DFT results

GaAl5N6 in P31m by SevenNet-l3i5 (machine-learned potential) => G_H 111.3 GPa, Young's modulus (Voigt–Reuss–Hill average) 279.7 GPa, single-crystal elastic constant C11 352.0 GPa, single-crystal elastic constant C12 132.3 GPa, single-crystal elastic constant C13 100.3 GPa, single-crystal elastic constant C33 358.1 GPa
CoPtSi2 in P4mm by PET-OMat-S (machine-learned potential) => G_H 66.79 GPa, Young's modulus (Voigt–Reuss–Hill average) 179.4 GPa, isotropic Poisson ratio (VRH) 0.343, isotropic aggregate V_P 5.328 km s⁻¹, transverse acoustic velocity v_T in polycrystalline form 2.604 km s⁻¹, Debye temperature from elastic wave velocities 369.6 K
FeIr2Ni in P-6m2 by SevenNet-l3i5 (machine-learned potential) => G_H 94.91 GPa, Young's modulus (Voigt–Reuss–Hill average) 259.6 GPa, single-crystal elastic constant C11 473.0 GPa, single-crystal elastic constant C12 284.3 GPa, single-crystal elastic constant C13 216.0 GPa, single-crystal elastic constant C33 557.1 GPa
C in R-3 by non-SCC DFTB (tight binding) => G_H 417.8 GPa, Young's modulus (Voigt–Reuss–Hill average) 895.3 GPa, single-crystal elastic constant C11 975.4 GPa, single-crystal elastic constant C12 39.24 GPa, single-crystal elastic constant C13 76.88 GPa; vs expt.: C (Fd-3m): Young's modulus 1143 GPa (single crystal); C (diamond, Fd-3m): shear modulus 530 GPa
CaTiO2Se in P3m1 by MACE-MPA-0 (machine-learned potential) => G_H 39.46 GPa, Young's modulus (Voigt–Reuss–Hill average) 104.9 GPa, single-crystal elastic constant C11 132.9 GPa, single-crystal elastic constant C12 90.48 GPa, single-crystal elastic constant C13 73.43 GPa, single-crystal elastic constant C33 186.4 GPa
In2AlSb2As in P3m1 by SevenNet-0 (machine-learned potential) => G_H 13.69 GPa, Young's modulus (Voigt–Reuss–Hill average) 37.09 GPa, single-crystal elastic constant C11 61.20 GPa, single-crystal elastic constant C12 33.43 GPa, single-crystal elastic constant C13 32.23 GPa, single-crystal elastic constant C33 63.70 GPa
Hf2Si2PCl in P4mm by DFT-PBE => G_H 76.55 GPa, Young's modulus (Voigt–Reuss–Hill average) 188.2 GPa, single-crystal elastic constant C11 213.9 GPa, single-crystal elastic constant C12 73.82 GPa, single-crystal elastic constant C13 73.66 GPa, single-crystal elastic constant C33 176.9 GPa
Ga3Se2S in Cm by PET-OMat-S+D3(BJ) (machine-learned potential) => G_H 20.09 GPa, Young's modulus (Voigt–Reuss–Hill average) 49.84 GPa, isotropic Poisson ratio (VRH) 0.240
Ti3Mn3InP in Amm2 by PET-OMat-S (machine-learned potential) => G_H 53.78 GPa, Young's modulus (Voigt–Reuss–Hill average) 142.1 GPa, isotropic Poisson ratio (VRH) 0.321, isotropic aggregate V_P 5.527 km s⁻¹, transverse acoustic velocity v_T in polycrystalline form 2.837 km s⁻¹, Debye temperature from elastic wave velocities 391.5 K
SnPb3C2Ge2 in Pmm2 by MACE-MPA-0 (machine-learned potential) => G_H 18.47 GPa, Young's modulus (Voigt–Reuss–Hill average) 50.21 GPa
Pd5NiTe6 in P-3m1 by PET-OMat-S (machine-learned potential) => G_H 21.18 GPa, Young's modulus (Voigt–Reuss–Hill average) 58.94 GPa, single-crystal elastic constant C11 121.6 GPa, single-crystal elastic constant C12 83.46 GPa, single-crystal elastic constant C13 68.19 GPa, single-crystal elastic constant C33 128.9 GPa
NbWMoSi6 in Fmm2 by PET-MAD-S 1.6 (machine-learned potential) => G_H 158.1 GPa, Young's modulus (Voigt–Reuss–Hill average) 367.1 GPa
CdMg4S4Te in R3m by MACE-MPA-0 (machine-learned potential) => G_H 14.92 GPa, Young's modulus (Voigt–Reuss–Hill average) 40.49 GPa, single-crystal elastic constant C11 68.05 GPa, single-crystal elastic constant C12 38.24 GPa, single-crystal elastic constant C13 32.99 GPa, single-crystal elastic constant C33 79.68 GPa
Ta2W3 in C2/m by EAM (force field) => G_H 114.4 GPa, Young's modulus (Voigt–Reuss–Hill average) 299.0 GPa, isotropic Poisson ratio (VRH) 0.307, isotropic aggregate V_P 4.740 km s⁻¹, transverse acoustic velocity v_T in polycrystalline form 2.502 km s⁻¹, Debye temperature from elastic wave velocities 326.4 K; vs expt.: Ta0.40W0.60 (alloy, A2 (bcc), Im-3m): Debye temperature 317 K (calorimetric, low-temperature limit); Ta0.4W0.6 (alloy, Im-3m): Young's modulus 290 GPa (polycrystal, powder metallurgy, read from smoothed curve)
ScGaGeO in R-3m by MACE-MPA-0 (machine-learned potential) (remark: doubtful: it relaxed to a cell whose proportions differ from the given one's by over 8%) => G_H 27.70 GPa, Young's modulus (Voigt–Reuss–Hill average) 75.71 GPa, single-crystal elastic constant C11 132.6 GPa, single-crystal elastic constant C12 79.09 GPa, single-crystal elastic constant C13 84.67 GPa, single-crystal elastic constant C33 99.17 GPa
fluorite-type CoSi2 in Fm-3m by PET-OMat-S (machine-learned potential) => G_H 80.16 GPa, Young's modulus (Voigt–Reuss–Hill average) 209.2 GPa, single-crystal elastic constant C11 255.0 GPa, single-crystal elastic constant C12 139.9 GPa, single-crystal elastic constant C44 100.1 GPa, isotropic Poisson ratio (VRH) 0.304; vs expt.: Young's modulus 160 GPa, C11 225 GPa (single crystal, 298 K, ultrasonic), C12 138 GPa (single crystal, 298 K, ultrasonic), C44 84 GPa (single crystal, 298 K, ultrasonic)